Simulation summary

Q: What does HSE give for LiPt₅ in P4/mmm, #123 (cell parameters taken from Pt₅Cu)?
A: The compression modulus is 134 GPa.

Q: What does EV93 give for Ni₅PtFeMn in P4/mmm, #123?
A: The N(E) within ~0.2 eV of EF is 0.653 states/eV per atom, the DOS spin polarization near EF is -45.29 % and the largest on-site spin moment is 3.399 Bohr magnetons.

Q: What does r2SCAN+D3(BJ) give for ordered TiCl₁.₅Br₁.₅ in Amm2, #38 (+3% biaxial strain in (010), no Poisson relaxation)?
A: The computed energy band gap is 0.49 eV.

Q: What does rVV10+SOC give for Hf₂VSeS₅ in Cm, #8 (1 GPa)?
A: The magnetization M is 0.11 μ_B/atom.

Task: estimate the r²SCAN result for InGa6P4Sb3 in Cm (+1% uniaxial strain along [010]).
Answer: E_onset (α = 10 μm⁻¹) 1.973 eV, R at 589 nm 38.72 %, refractive index n (λ = 589 nm) 4.187, 589 nm extinction coefficient 0.651, refractive index n (λ = 193 nm) 1.112 and 193 nm extinction coefficient 2.598

Q: What does r²SCAN give for CeSeF in P63/mmc?
A: The N(E) within ~0.2 eV of EF is 1.822 states/eV per atom, the DOS spin polarization near EF is 100 % and the largest on-site spin moment is 0.971 Bohr magnetons.

Q: What does GGA-PBEsol give for Mn₆PdFe₂ in C2/m, #12 (remark: not the ground state; doubtful)?
A: The minimum distance from Mn to its nearest neighbors is 2.373 Å and the maximum first-shell Mn–neighbour separation r_max is 2.775 Å.

Q: What does BEEF-vdW give for Ba3SrGe2O8 in Amm2?
A: The cell volume per atom is 15.0 Å³/atom.

Q: What does HSE give for VTaGe in Imma, #74 (uniaxial [100] strain of -0.8%)?
A: The N(E) within ~0.2 eV of EF is 0.391 states/eV per atom, the energy relative to the unstrained structure is 0.974 meV atom⁻¹ and the uniaxial stress (+ tensile, − compressive) is -2.497 GPa.

Task: estimate the MS-PBEl result for Pt₃RuZr₂Si₄ in P4̄m2, #115 (5 GPa).
Answer: cell volume per atom 15.5 Å³/atom

Task: estimate the B1WC result for CdI2-type HfSe₂ (uniaxial [11̄00] strain of +4.5%).
Answer: computed minimum vertical band gap 1.974 eV
Experimentally, unstrained HfSe2 (1T, P-3m1) has a smallest direct gap of 2.02 eV (reflectivity).

Q: What does GGA-PBEsol give for Al₆ScCa in P4/mmm, #123 (+3% biaxial strain in (001), no Poisson relaxation)?
A: The N(E) within ~0.2 eV of EF is 0.376 states/eV per atom, the energy relative to the unstrained structure is 17.82 meV atom⁻¹ and the avg. in-plane stress (+ = tension) is 4.942 GPa.

Task: estimate the HSE result for CuK₄RbSb₂ in R3̄m, #166 (remark: doubtful: the differences between the cells may be largely numerical noise or rounding).
Answer: elastic tensor component C11 37.09 GPa, elastic tensor component C12 16.50 GPa and elastic tensor component C13 6.67 GPa

Q: What does MN15 give for NiSr₂F₆ in P3̄m1, #164?
A: The magnetization M is 0.22 μ_B/atom.

Q: What does r²SCAN give for In₈Cu₂AuPd in I4/mmm, #139?
A: The cell volume per atom is 21.7 Å³/atom.

Q: What does WC give for LiK₂P in Cmcm, #63?
A: The average electron effective mass is 0.19 m0.